First-principles data

PbGe11 (P3m1), point defect Sb(Pb), 1 out of 4
functional: optB86b-vdW
density of states within about 0.4 eV of the Fermi level: 0.149 states/eV per atom

β-GaSe
functional: HSE06@PBE
computed band gap: 1.60 eV
experimental value: band gap = 2.0 eV

ordered Ga0.8Al0.2P(100) (Imm2), slab thickness = 3.9 Å
functional: DFT (PBEsol)
ionization energy: 5.74 eV

CoCl2 (C2/m), point defect Cu(Co), 1 out of 12
functional: rVV10
lattice constant a: 6.248 Å
lattice constant b: 3.539 Å
lattice constant c: 6.048 Å
mean distance from the doped site to its 6 nearest neighbours: 2.482 Å
change in volume per atom: -0.013 %

ordered Cd0.25Hg0.5Zn0.25S(010) (Cm), slab thickness = 8.2 Å
functional: HSE06@PBE
computed smallest direct gap: 2.072 eV

PtIrGeSi (Pmc21), point defect Ir(Si) (q = 0), 32-atom host supercell
functional: DFT (PBE)
density of states within about 0.4 eV of the Fermi level: 0.364 states/eV per atom

Al2GaSb3(010) (Imm2), slab thickness = 6.5 Å
functional: DFT (PBEsol)
surface energy: 0.68 J/m2

ordered Hf0.5Zr0.5O2 (I-4m2), point defect Sc(Hf), 1 out of 5
functional: DFT (PBEsol)
net spin moment of the cell: 0.941 μB
largest spin moment on one atom: 0.086 μB

HfPbS3(010) (Pnma), slab thickness = 3.8 Å
functional: HSE06@PBE
computed smallest direct gap: 3.454 eV

beta-Ge3N4(0001) (P63/m), slab thickness = 7.7 Å
functional: SCAN
ionization energy: 6.21 eV

Sn2ZnO5(001) (Cmcm), slab thickness = 5.2 Å
functional: DFT (PBE)
remark: doubtful: the gap is so narrow that the bands may be crossed or inverted
computed band gap: 0.05 eV

InGaSeTe (R3m), sheet, 1 layer
functional: r²SCAN+D3(BJ)
remark: doubtful
electron affinity: 4.39 eV

Al2GaN3(100) (Cmc21), slab thickness = 14.1 Å
functional: RPBE
electron affinity: 2.77 eV

Nb4PbCaBa2O12 (Fmmm), point defect Pb(Ba) (q = 0), vs. pure elements, 40 atoms/cell
functional: PET-OMAD-S (machine-learned potential)
formation energy: 4.32 eV

Nb2SrBa3O9 (P-3m1), point defect N(O) (6-fold site), 1 out of 18
functional: vdW-DF2
net spin moment of the cell: 1 μB
largest spin moment on one atom: 0.672 μB

LaBO3, slab model of the (010) surface, with a thickness of about 8 Å
functional: WC
ionization energy: 6.16 eV

ordered W0.5Mo0.5SSe (P-6m2), point defect As(S), 1 out of 8
functional: PBE+D3(BJ)
substitution energy: 1.91 eV

SnTiHf2O8 (P2), point defect N(O) (site 4 of 4), 1 out of 32
functional: DFT (PBE)
lattice constant a: 5.591 Å
lattice constant b: 5.593 Å
lattice constant c: 5.954 Å
mean distance from the doped site to its 3 nearest neighbours: 2.097 Å
change in volume per atom: 0.458 %

PbSnSeTe(100) (P4/nmm), slab thickness = 6.6 Å
functional: DFT (r2SCAN)
electron affinity: 3.96 eV

PtGe, slab model of the (010) surface, approx. thickness 7 Å, Zr instead of the outermost Pt
functional: DFT (PBEsol)
density of states within about 0.2 eV of the Fermi level: 0.790 states/eV per atom

NiAs, (11-20) film, about 7 Å thick, with Mn for the outermost Ni
functional: DFT (PBEsol)
net magnetic moment: 0.56 μB/atom

ordered InP0.6As0.4(010) (Cm), slab thickness = 8.6 Å
functional: DFT (r2SCAN)
remark: doubtful: it includes the strain energy of another functional's geometry
surface energy: 0.63 J/m2

PtIr(10-10) (R-3m), slab thickness = 5.5 Å
functional: DFT (LDA)
surface energy: 2.67 J/m2

B1 InN(001), slab thickness = 13.9 Å
functional: PW91
surface energy: 0.83 J/m2

Zn3Be3S4Se2 (Cm)
functional: DFT (PBE)
mean electron effective mass: 0.22 m_e

ordered SnS0.2Se0.8(11-20) (R-3m), slab thickness = 4.2 Å
functional: DFT (PBE)
remark: doubtful: it includes the strain energy of another functional's geometry
surface energy: 0.10 J/m2

ilmenite TiNiO3
functional: DFT (r2SCAN)
remark: not the ground state
largest spin moment on one atom: 1.610 μB
experimental value: ordered moment = 2.3 μB (for Ni, neutron diffraction)

PbSnSi4C5Ge (Cm)
functional: RPBE
density of states within about 0.4 eV of the Fermi level: 0.131 states/eV per atom

CaAl2Si2 (P-3m1), (11-20) surface, 4.1 Å film
functional: DFT (PBE)
computed band gap: 0.71 eV
experimental value: bulk CaAl2Si2 (CaAl2Si2 type, P-3m1): band gap = 0 eV (a metal, no gap)

Ni3PtCo2Si6 (Pm), point defect Pd(Ni) (site 1 of 3), 8.33% Pd doping
functional: DFT (LDA)
density of states within about 0.4 eV of the Fermi level: 0.280 states/eV per atom

ZrO2(010) (Pca21), slab thickness = 15.2 Å
functional: HSE06@PBE
computed band gap: 5.22 eV
experimental value: bulk ZrO2 (phase not stated): band gap = 5.8 eV

chalcopyrite SnMgAs2(110) (I-42d), slab thickness = 10.8 Å
functional: DFT (LDA)
remark: doubtful: it includes the strain energy of another functional's geometry
surface energy: 0.72 J/m2